DFT results

Formula; Space group; Case; Method; Remark; Result; experimental value
LiZnInSe3; Cm; -; GGA-PBEsol; -; energy of formation -0.8 eV/atom; -
tetragonal Bi₂Fe; I4/mcm; spins parallel; GGA-PBEsol; -; calculated band gap 0.0 eV; -
orthorhombic C₁₂H₈O₄S₄; C222₁; +1.2% biaxial strain in the (001) plane; r2SCAN+D3(BJ); -; "energy relative to the unstrained cell 0.532 meV/atom; mean in-plane stress, positive in tension 0.622 GPa"; -
cubic PdRb₂H₆; Fm3̄m; -; PET-MAD-S 1.6 (machine-learned potential); -; bulk modulus 14 GPa; -
rhombohedral Mo₂Ta₅; R3̄m; -; PET-OMat-S (machine-learned potential); -; bulk modulus 205 GPa; -
orthorhombic scandium monosilicide; Pnma; -; MACE-MPA-0 (machine-learned potential); -; energy of formation -0.8 eV/atom; -
monoclinic C₅H₄N₂O₂; P2₁/m; at 3 GPa; r2SCAN+D3(BJ); -; lowest optical phonon at the zone centre (negative if imaginary) 58.99 cm⁻¹; -
cubic Ag₃NO₄; P4̄3m; -; optPBE-vdW; -; bulk modulus 82 GPa; -
tetragonal MoTa₆; I4/mmm; -; r²SCAN; -; "lattice constant a 3.267 Å; lattice constant c 23.23 Å; density 15.83 g/cm³; mean distance to the nearest neighbour 2.827 Å; shortest distance from Mo to its first shell of neighbours 2.791 Å; longest distance from Mo to its first shell of neighbours 2.791 Å"; -
trigonal Ni₃Co₄Ag; P3m1; -; optB88-vdW; -; net moment 1.0 μB/atom; -
monoclinic Au₃Pd₂La₂; C2/m; -0.75% biaxial strain in the (010) plane; PBEsol+DMFT; -; "largest lasting moment of a d shell in the paramagnet 0.006 μB; largest instantaneous moment of a d shell 0.693 μB; mass enhancement of the quasiparticles 1.005"; -
monoclinic C₅H₅F₃GaN; P2₁/c; -; rVV10; -; energy of formation -0.8 eV/atom; -
ReWCr10; P-1; +3% biaxial strain in the (001) plane; HSE06; -; calculated band gap 0.0 eV; -
Fe3Ni; Cmmm; -; vdW-DF-cx; -; volume 11 Å³/atom; -
tetragonal TiScP₂; P4/mmm; -; PET-OMAD-S (machine-learned potential); -; "elastic constant C44 42.64 GPa; Poisson's ratio (Hill average) 0.255; longitudinal speed of sound in a polycrystal 7.224 km/s; transverse speed of sound in a polycrystal 4.143 km/s; elastic Debye temperature 540.5 K"; -
orthorhombic HfBa₂STe₂Se; Immm; -; MS-PBEl; -; volume 33 Å³/atom; -
Mg14Si5O24; Pbam; -; HSE06; -; volume 10 Å³/atom; volume 9.72 Å³/atom (diffraction)
cubic Sc₃GeN; Pm3̄m; at 3 GPa; r²SCAN; -; density of states within about 0.2 eV of the Fermi level 0.542 states/eV per atom; -
Ga3SiCP2N; Pm; -; HSE06; doubtful: it includes the strain energy of another functional's geometry; energy of formation -0.2 eV/atom; -
tetragonal CsHBr₂; I4/mcm; -; r²SCAN; -; "shear modulus (Hill average) 4.92 GPa; Young's modulus (Hill average) 12.85 GPa; elastic constant C11 17.73 GPa; elastic constant C12 10.17 GPa; elastic constant C13 7.80 GPa"; -
La6GdSe8; Fm-3m; -2.4% biaxial strain in the (001) plane; HSE06; -; calculated band gap 0.0 eV; -
monoclinic CdAuKSe₂; P2/c; -; PET-MAD-S 1.6 (machine-learned potential); -; "shear modulus (Hill average) 8.82 GPa; Young's modulus (Hill average) 23.27 GPa; Poisson's ratio (Hill average) 0.320; longitudinal speed of sound in a polycrystal 2.389 km/s; transverse speed of sound in a polycrystal 1.229 km/s; elastic Debye temperature 133.7 K"; -
rhombohedral Al₂Ga₃P₄Sb; R3m; -; TASK; -; "onset of strong absorption (10 per μm) 3.090 eV; reflectance at 589 nm 26.28 %; refractive index at 589 nm 3.103; extinction coefficient at 589 nm 0.020; refractive index at 193 nm 1.984; extinction coefficient at 193 nm 2.855"; -
monoclinic Pb₄PSbBr₂; P2/m; -; GGA-PBEsol; -; energy of formation -0.4 eV/atom; -
monoclinic Al₇Co₂Mn₂; C2/m; -1% biaxial strain in the (001) plane; r²SCAN; -; "longest distance from Al to its first shell of neighbours 2.853 Å; strain normal to the (001) plane 0.575 %"; -
Bi4Sb2Te9; Cm; -; PET-OMat-S+D3(BJ) (machine-learned potential); -; "shear modulus (Hill average) 17.12 GPa; Young's modulus (Hill average) 44.41 GPa; Poisson's ratio (Hill average) 0.297"; -
Mg2Pb3S3Se2; R-3m; -; mTASK; -; "onset of strong absorption (10 per μm) 3.491 eV; reflectance at 589 nm 24.09 %; refractive index at 589 nm 2.928; extinction coefficient at 589 nm 0.000; refractive index at 193 nm 1.545; extinction coefficient at 193 nm 2.103"; -
Pt9LiAg2; P-3m1; +1.6% biaxial strain in the (0001) plane, other dimensions held; SevenNet-0 (machine-learned potential); -; "energy relative to the unstrained cell 9.303 meV/atom; mean in-plane stress, positive in tension 5.654 GPa"; -
rhombohedral GaAgMgBa; R3m; at 6 GPa; PBEsol+D3(BJ)+SOC; -; "density of states within about 0.2 eV of the Fermi level 0.599 states/eV per atom; mean Fermi velocity 3.615 10⁵ m/s"; -
monoclinic Ga₅Al₃Ca₂; P2; -; optPBE-vdW; -; energy of formation -0.3 eV/atom; -
tetragonal Al₄BP₅; I4̄m2; on the lattice of Ga4BP5; GGA-PBEsol; -; bulk modulus 104 GPa; -
monoclinic CoIr₃; C2/m; spins 120° spiral; LDA; -; largest spin moment on one atom 0.062 μB; -